DFT results

1. Ca₁₅EuO₃₂ (I4/mmm, #139): hybrid DFT (HSE06) calculated band gap Eg 2.0 eV
2. Al₃O₇P (P2₁/c, #14): hybrid DFT (HSE06) calculated band gap Eg 6.5 eV
3. Al₅LiSb₅I (Pmn2₁, #31): hybrid DFT (HSE06) calculated band gap Eg 1.8 eV
4. trimagnesium diborate (R3̄, #148): hybrid DFT (HSE06) calculated band gap Eg 7.2 eV
5. Ta₂HfCaO₈ (C2/c, #15): hybrid DFT (HSE06) calculated band gap Eg 5.8 eV
6. CsGaTe2 (C2/c): DFT (r2SCAN) calculated band gap Eg 1.8 eV
7. ordered Mg₁.₇₅Cd₀.₇₅Zn₀.₅As₂ (Pmm2, #25): r²SCANh calculated band gap Eg 1.3 eV
8. Tm2OS2 (P21/c): hybrid DFT (HSE06) (remark: 4f levels left out) calculated band gap Eg 3.7 eV
9. FeTaP (Pnma, #62): hybrid DFT (HSE06) calculated band gap Eg 0.0 eV
10. InZnAsSe (Pmn2₁, #31): hybrid DFT (HSE06) calculated band gap Eg 1.0 eV
11. W₂SnHfY₂O₁₂ (P2, #3): hybrid DFT (HSE06) calculated band gap Eg 1.6 eV
12. Nb₅InTe₃ (Cm, #8): hybrid DFT (HSE06) calculated band gap Eg 0.0 eV
13. Ba₃Ge₂Te₆ (R3̄c, #167): hybrid DFT (HSE06) calculated band gap Eg 1.9 eV
14. Li2V2Mo3S10 (Cmcm): hybrid DFT (HSE06) calculated band gap Eg 1.4 eV
15. Tb₇Ag₇LiRb₁₃Cl₄₂ (R3, #146): r²SCAN+rVV10 (remark: 4f levels left out) calculated band gap Eg 4.2 eV
16. Cd₂NiTi₆ (I4/mmm, #139): DFT (r2SCAN) calculated band gap Eg 0.0 eV
17. gallium monosulfide (C2/m, #12): hybrid DFT (HSE06) calculated band gap Eg 2.9 eV; vs experiment: GaS (beta polytype, hexagonal, P63/mmc): band gap 2.59 eV (77 K)
18. SnGa₂MgAs₄ (I4̄2m, #121): hybrid DFT (HSE06) calculated band gap Eg 1.2 eV
19. Cs2Pb2O3 (Pnma): hybrid DFT (HSE06) calculated band gap Eg 3.3 eV
20. GeSiS₃ (P2₁, #4): r²SCAN+rVV10 calculated band gap Eg 1.9 eV
21. ordered AlAs₀.₂P₀.₈ (Cmc2₁, #36): hybrid DFT (HSE06) calculated band gap Eg 2.6 eV
22. VO(AsO4) (Cc): hybrid DFT (HSE06) calculated band gap Eg 3.7 eV
23. Zr₂SiN₄ (Fd3̄m, #227): r²SCANh calculated band gap Eg 0.0 eV
24. AcB6 (Cmmm): DFT (r2SCAN) calculated band gap Eg 0.0 eV
25. ordered RuTe₁.₇₅Se₀.₂₅ (R3, #146): r²SCAN+rVV10 calculated band gap Eg 0.3 eV
26. Cs4KAu3Cl2 (P4mm): hybrid DFT (HSE06) calculated band gap Eg 0.9 eV
27. WTl₂O₆ (P321, #150): hybrid DFT (HSE06) calculated band gap Eg 2.5 eV
28. Y₂Cd₂O₆H₆Cl₃F (P2₁/m, #11): HSE06+D3 calculated band gap Eg 4.2 eV
29. Bi₄Ge₆O₁₇Se (P1, #1): r²SCANh calculated band gap Eg 4.0 eV
30. Sr₄LiSiS₄ (Pban, #50): hybrid DFT (HSE06) calculated band gap Eg 1.5 eV
31. Sb₁₅IF₄₈ (Cm, #8), without spin polarization: optB86b-vdW calculated band gap Eg 2.8 eV
32. ordered Ga₀.₅Al₀.₅GeTe₀.₂₅Se₀.₇₅ (R3m, #160): hybrid DFT (HSE06) calculated band gap Eg 0.9 eV